Computed values

Crystal; Space group; System; Method; Remark; Result; experiment
Mg3CdZn2O6; #8; uniaxial strain ε = -1.5% along [010]; GGA-PBEsol; -; computed minimum vertical band gap 1.228 eV; -
AgCuAl2; #187; (0001)-plane biaxial strain: -1.5%; GGA-PBEsol; -; cell volume per atom 14.4 Å³/atom; -
ordered Ge0.2Si0.8C; #160; -; r2SCAN+rVV10; -; N(E) within ~0.2 eV of E_F 0.157 states/eV per atom; -
Rb2Y2S3O; #6; -; GGA-PBEsol; -; formation enthalpy -2.08 eV/atom; -
2H-tungsten disulphide; #194; -; rev-vdW-DF2; -; electron band mass 0.54 m0; -
LiPbGe; #194; -; GGA-PBEsol; doubtful; N(E) within ~0.2 eV of E_F 0.410 states/eV per atom; -
Ga3PAs2; #156; uniaxial strain ε = -1% along [1-100]; GFN1-xTB (tight binding); -; "elastic strain energy 0.651 meV per atom; axial stress under uniaxial loading (tensile positive) -0.900 GPa"; -
Ca2WTeO8; #82; -; r²SCAN; -; electron band mass 1.17 m0; -
Sb2CO5; #44; -; PBE+D3(BJ); -; electron band mass 0.57 m0; -
tantalum phosphide (TaP); #109; uniaxial strain ε = -1.5% along [100]; GGA-PBEsol; -; "elastic strain energy 2.934 meV per atom; axial stress under uniaxial loading (tensile positive) -4.072 GPa"; -
NbSiC2; P63mc; -; AM05; -; formation enthalpy 0.16 eV/atom; -
ordered In0.5Ga0.5S; -; two-dimensional crystal; PBEsol+D3(BJ); doubtful; ionization energy 6.14 eV; -
NaZnAs; #129; (001)-plane biaxial strain: +0.75%; r²SCAN; -; cell volume per atom 20.4 Å³/atom; -
Ga3Al3N5As; Cm; +2% biaxial strain in the (001) plane; MACE-MPA-0 (machine-learned potential); -; "elastic strain energy 7.836 meV per atom; avg. in-plane stress (+ = tension) 4.784 GPa"; -
Hf3S4Se2; #156; -; PBE+D3(BJ); -; "theoretical density 6.759 g/cc; mean NN distance 2.569 Å; unit cell dimension a 3.642 Å; lattice constant c 17.57 Å"; -
Hf2GeSiO8; I-4; -; RPBE; -; computed minimum vertical band gap 4.517 eV; -
ZrPtS2Se2; -; two-dimensional crystal, uniaxial ΔL/L_0 = +3% along the in-plane direction orthogonal to a shortest lattice vector; GGA-PBE; -; transverse in-plane strain ε_trans -0.490 %; -
thorium dodecaboride (ThB12); #225; at a pressure of 5 GPa; SevenNet-l3i5 (machine-learned potential); without LO-TO splitting; highest optical phonon frequency at Γ 943 1/cm; -
InGaAl2P4; #8; -; GGA-PBE; -; cell volume per atom 22.1 Å³/atom; -
TiCrN2; #123; -; GGA-PBEsol; -; "N(E) within ~0.2 eV of E_F 0.395 states/eV per atom; Fermi-surface average of v_F 4.953 10⁵ m/s; spin polarization near E_F 2.49 %; maximum local spin moment 2.303 μB"; -
W6Ag; Fmmm; -1.6% biaxial strain in the (100) plane; GGA-PBE; -; "N(E) within ~0.2 eV of E_F 0.513 states/eV per atom; avg. in-plane stress (+ = tension) -6.242 GPa"; -
LuGaAl2O6; #146; (10-10)-plane biaxial strain: +2.4%; GGA-PBE; doubtful; "hole eff. mass (directional harmonic avg.) 2.696 m0; elastic strain energy 10.46 meV per atom"; -
SbBN2; #12; -; rVV10; doubtful: the gap is so narrow that the bands may be crossed or inverted; computed energy gap 0.09 eV; -
Ga3As2Bi; #119; -; GGA-PBEsol; -; computed energy gap 0.00 eV; -
D022 VAl3; I4/mmm; +1.2% biaxial strain in the (001) plane; GGA-PBEsol; without LO-TO splitting; highest optical phonon frequency at Γ 373 1/cm; -
CdI2-type hafnium disulphide; -; -; DFT-LDA; without LO-TO splitting; highest optical phonon frequency at Γ 343 1/cm; highest zone-centre phonon = 340.2 cm⁻¹ (1T, 300 K, Raman scattering)
ScZnInO4; R3m; -; GGA-PBEsol; -; formation enthalpy -2.25 eV/atom; -
aluminum arsenide (AlAs); -; under +4.5% shear between [001] and [110]; GGA-PBE; -; "lowest q = 0 optical phonon frequency ν_opt (minus sign if imaginary) 339.3 1/cm; ε_∞ (isotropic average) 9.598"; unstrained AlAs (zincblende, F-43m): electronic permittivity = 8.48
HfZr2WC4; Cm; -; TPSS; doubtful: it includes the strain energy of another functional's geometry; formation enthalpy -0.80 eV/atom; -
Ga4TeSeS2; #156; -; PBE+D3(BJ); -; "c13 11.55 GPa; c33 39.08 GPa; c44 10.59 GPa"; -
Mn5CoSb9; #85; -; GGA-PBE; -; cell volume per atom 20.7 Å³/atom; -
lithium calcium silicate (Li2CaSiO4); #152; uniaxial strain ε = +2.4% along [0001]; PET-OMat-S (machine-learned potential); -; "elastic strain energy 3.305 meV per atom; axial stress under uniaxial loading (tensile positive) 3.937 GPa"; -